Experimentally, CaAuGe (Pnma) has a volume of 20.76 Å³/atom (diffraction). Within r2SCAN+SOC, CaAuGe (space group P6_3/mmc) is found to have an atomic volume of 22.2 Å3/atom.
In experiments on ScAuSn (F-43m), the volume is 22.04 Å³/atom (diffraction). Within PET-MAD-S 1.6 (machine-learned potential), ScAuSn (space group P6_3mc) is found to have an atomic volume of 21.4 Å3/atom.
Zr3SSe5 (space group P3m1) (under 2 GPa pressure) was studied in rVV10, where its atomic volume equals 24.3 Å3/atom.
Experimentally, unstrained AlAs (F-43m) has a volume of 22.67 Å³/atom (diffraction). Within DFT (PBEsol), zinc-blende AlAs (space group F-43m) (+1% biaxial strain in the (111) plane) is found to have an atomic volume of 23.2 Å3/atom.